Computed values

c-BAs, (001) biaxial strain, ε = +1.5% by PBE0@PBE -> theoretical bandgap energy 2.13 eV [experiment: unstrained BAs (cubic, F-43m): band gap 1.81 eV]
MgGeN2 (P3m1, trigonal), (0001) biaxial strain, ε = +1.5% by HSE06 hybrid DFT -> theoretical bandgap energy 1.24 eV [experiment: MgGeN2 (Pna21): band gap 4.28 eV (film, optical transmittance)]
HfTi2C3 (P-3m1) by WC -> theoretical bandgap energy 0.00 eV
LiNbO2 (P6_3/mmc, hexagonal) by GW (G0W0 from PBE) -> theoretical bandgap energy 2.42 eV
Hf2Pd (I4/mmm, tetragonal) by DFT (PBEsol) -> theoretical bandgap energy 0.00 eV
alpha-BeSO4, (001) biaxial strain, ε = -1.2% by DFT-LDA -> theoretical bandgap energy 7.09 eV
Ag2BrCl (P4/mmm, tetragonal) by HSE06@PBE -> theoretical bandgap energy 1.86 eV
InGaN2 (R3m) by HSE06 hybrid DFT -> theoretical bandgap energy 1.27 eV [experiment: In0.5Ga0.5N (alloy, wurtzite, P63mc): band gap 1.75 eV (film, 295 K, optical absorption)]
α-Sn (Fd-3m, cubic), uniaxially strained by -1% along [111] by DFT (PBE) -> theoretical bandgap energy 0.00 eV [experiment: unstrained Sn (α, Fd-3m): band gap 0.0 eV (300 K)]
NaTlO2 (R-3m, rhombohedral), (0001) biaxial strain, ε = -2% by GLLB-SC -> theoretical bandgap energy 2.22 eV
GaP by DFT (PBE) -> theoretical bandgap energy 1.58 eV [experiment: band gap 2.35 eV (zincblende, 0 K)]
GaAlSb2 (P-4m2, tetragonal), (001) biaxial strain, ε = +2.25% by DFT-LDA (remark: doubtful: the gap is so narrow that the bands may be crossed or inverted) -> theoretical bandgap energy 0.09 eV